{"formula": "SnSSe", "sg": "C2/m", "xc": "PBE+D3(BJ)", "calculated density [g/cm3]": 5.280, "average nearest-neighbor distance ⟨dNN⟩ [Å]": 2.629, "unit-cell parameter a [Å]": 13.48, "unit-cell parameter b [Å]": 3.758, "c-axis length [Å]": 6.492, "conventional unit cell angle β [degrees]": 118.5}
{"formula": "Zr3N2O3", "sg": "Cmc2_1", "case": "+2.25% biaxial strain in the (001) plane", "xc": "MACE-MPA-0 (machine-learned potential)", "V/N [A^3/atom]": 15}
{"formula": "ordered Cd0.25Mg0.75S0.625Se0.375", "sg": "P3m1", "xc": "PET-OMAD-S+D3(BJ) (machine-learned potential)", "V/N [A^3/atom]": 24}
{"formula": "Zn6SeS2Te3", "sg": "P31m", "xc": "DFT-HSE06", "calculated E_gap [eV]": 1.3}
{"formula": "KClF2", "sg": "R-3m", "xc": "PET-MAD-S 1.6 (machine-learned potential)", "formation energy from the elements [eV/atom]": -1.8}
{"formula": "SrMnPb2", "sg": "I4/mmm", "xc": "PET-OMat-S (machine-learned potential)", "remark": "not the ground state; without LO-TO splitting", "maximum zone-center phonon frequency (no LO-TO splitting) [cm^-1]": 170}
{"formula": "ordered NiGe0.5Si0.5", "sg": "Pmc2_1", "xc": "RPBE", "N(E) within ~0.2 eV of EF [states/eV per atom]": 0.283}
{"formula": "La2FeAlO6", "sg": "Fm-3m", "case": "at 7.5 GPa", "xc": "DFT-HSE06", "magnetic moment [μB per atom]": 0.1}
{"formula": "WIrO6", "sg": "P4/mmm", "case": "-0.5% biaxial strain in the (100) plane", "xc": "DFT-PBE", "c-axis length [Å]": 3.771, "calculated density [g/cm3]": 7.227, "average nearest-neighbor distance ⟨dNN⟩ [Å]": 1.890, "shortest Ir nearest-neighbour distance [Å]": 1.885, "longest Ir bond length in the first coordination shell [Å]": 1.895, "out-of-plane strain ε⊥ for the (100) orientation [%]": 0.396}
{"formula": "VO2(R)", "observed": "VO2 (low-temperature phase, P21/c): highest zone-centre phonon = 710 cm⁻¹ (infrared-active, E perpendicular to a_m, infrared spectroscopy)", "xc": "DFT-PBE", "remark": "without LO-TO splitting", "maximum zone-center phonon frequency (no LO-TO splitting) [cm^-1]": 660}
{"formula": "PbCd4S4Se", "sg": "I-4m2", "xc": "PBE+D3", "remark": "doubtful: it includes the strain energy of another functional's geometry", "formation energy from the elements [eV/atom]": -0.6}
{"formula": "ordered MoS0.25Se1.75", "sg": "Cm", "case": "+2.4% biaxial strain in the (100) plane", "xc": "PBE+D3(BJ)", "calculated smallest valence-to-conduction band gap at the same k-point [eV]": 1.107}
{"formula": "Nd2CuO4", "sg": "I4/mmm", "case": "+1.5% biaxial strain in the (001) plane, other dimensions held", "xc": "CHGNet 0.3.0 (machine-learned potential)", "strain-induced change in total energy [meV per atom]": 6.394, "average in-plane stress (tensile positive) [GPa]": 4.894}
{"formula": "bcc Fe", "sg": "Im-3m", "observed": "longitudinal speed of sound = 5900 m/s, or 5.9 km/s (typical value), transverse speed of sound = 3.23 km/s (293 K, isotropic solid), Debye temperature = 470 K (compiled low-temperature limit)", "xc": "LAK", "remark": "doubtful", "longitudinal sound velocity vl (polycrystalline) [km/s]": 5.731, "transverse elastic wave velocity in the polycrystal [km/s]": 3.009, "θD from elastic constants [K]": 430.7}
{"formula": "A15 V3Ga", "xc": "WC", "N(E) within ~0.2 eV of EF [states/eV per atom]": 1.897, "largest on-site spin moment [Bohr magnetons]": 0.001}
{"formula": "ordered Mg0.5Zn0.5ZrO3", "sg": "R3", "xc": "DFT-PBE", "calculated density [g/cm3]": 5.129, "average nearest-neighbor distance ⟨dNN⟩ [Å]": 2.041, "unit-cell parameter a [Å]": 5.341, "average distance from the Zr site to its 6 nearest neighbors [Å]": 2.124}
{"formula": "WReS4", "sg": "P21/m", "case": "at 1 GPa", "xc": "LAK", "N(E) within ~0.4 eV of EF [states/eV per atom]": 0.286}
{"formula": "gamma''-NbNi3", "sg": "I4/mmm", "observed": "volume = 12.14 Å³/atom (diffraction)", "xc": "CHGNet 0.3.0 (machine-learned potential)", "V/N [A^3/atom]": 12}
{"formula": "Ba2RuTaO6", "sg": "P4/mmm", "xc": "DFT-PBE", "magnetic moment [μB per atom]": 0.1}
{"formula": "MgGeN2", "sg": "P3m1", "case": "on the lattice of MgSiN2", "xc": "DFT (LDA)", "single-crystal elastic constant C33 [GPa]": 401.0, "single-crystal elastic constant C44 [GPa]": 52.58, "VRH Poisson's ratio": 0.327, "longitudinal sound velocity vl (polycrystalline) [km/s]": 8.095, "transverse elastic wave velocity in the polycrystal [km/s]": 4.101, "θD from elastic constants [K]": 621.3}
{"formula": "ordered W0.5Mo0.5S0.25Se1.75", "sg": "P3m1", "case": "-0.5% biaxial strain in the (0001) plane", "xc": "vdW-DF-cx", "calculated smallest valence-to-conduction band gap at the same k-point [eV]": 1.357}
{"formula": "InScZnO4", "sg": "R3m", "case": "-3% uniaxial strain along [1-100]", "xc": "DFT-PBEsol", "mh* (harmonic average over directions) [m₀]": 1.805, "strain-induced change in total energy [meV per atom]": 5.267, "tension-positive uniaxial stress [GPa]": -4.059}
{"formula": "β-NiAl", "observed": "density = 5.86 g/cm³, a = 2.887 Å (298 K)", "xc": "DFT-PBEsol", "calculated density [g/cm3]": 6.074, "average nearest-neighbor distance ⟨dNN⟩ [Å]": 2.478, "unit-cell parameter a [Å]": 2.861, "average distance from the Ni site to its 8 nearest neighbors [Å]": 2.478}
{"formula": "NaI", "sg": "Fm-3m", "observed": "band gap = 5.9 eV (rock salt, mostly low-temperature values)", "xc": "DFT (LDA)", "calculated E_gap [eV]": 3.4}
{"formula": "KSrHfBiO6", "sg": "P42/mmc", "xc": "DFT-PBEsol", "calculated density [g/cm3]": 7.195, "average nearest-neighbor distance ⟨dNN⟩ [Å]": 2.230, "unit-cell parameter a [Å]": 5.824, "c-axis length [Å]": 8.303}
{"formula": "Dy2Co7In16", "sg": "Cmmm", "xc": "DFT-PBE", "remark": "4f levels left out", "calculated gap between occupied and unoccupied bands at the sampled k-points (may overestimate the band gap, reported as 0 below 0.1 eV) [eV]": 0.00}
{"formula": "Cs3PBr6", "sg": "Fm-3m", "xc": "vdW-DF-cx", "CBM effective mass [m₀]": 0.51}
{"formula": "Zr4Al2CN", "sg": "P-3m1", "xc": "DFT-PBE", "N(E) within ~0.2 eV of EF [states/eV per atom]": 0.373}
{"formula": "1T-CrTe2", "sg": "P-3m1", "xc": "rSCAN", "remark": "doubtful: it includes the strain energy of another functional's geometry", "formation energy from the elements [eV/atom]": -0.3}
{"formula": "PdAuAgIn", "sg": "F-43m", "case": "+0.75% biaxial strain in the (111) plane", "xc": "DFT (LDA)", "unit-cell parameter a [Å]": 6.441, "calculated density [g/cm3]": 13.08, "average nearest-neighbor distance ⟨dNN⟩ [Å]": 2.761, "shortest Ag nearest-neighbour distance [Å]": 2.763, "longest Ag bond length in the first coordination shell [Å]": 2.797, "out-of-plane strain ε⊥ for the (111) orientation [%]": -0.569}
{"formula": "LiRu3Si2", "sg": "P6/mmm", "xc": "DFT-r2SCAN", "N(E) within ~0.2 eV of EF [states/eV per atom]": 0.698, "degree of spin polarisation around EF [%]": -21.92, "largest on-site spin moment [Bohr magnetons]": 0.826}
{"formula": "K2RuCl3Br3", "sg": "R3m", "xc": "DFT (LDA)", "N(E) within ~0.2 eV of EF [states/eV per atom]": 0.630, "degree of spin polarisation around EF [%]": -98.95, "largest on-site spin moment [Bohr magnetons]": 1.367}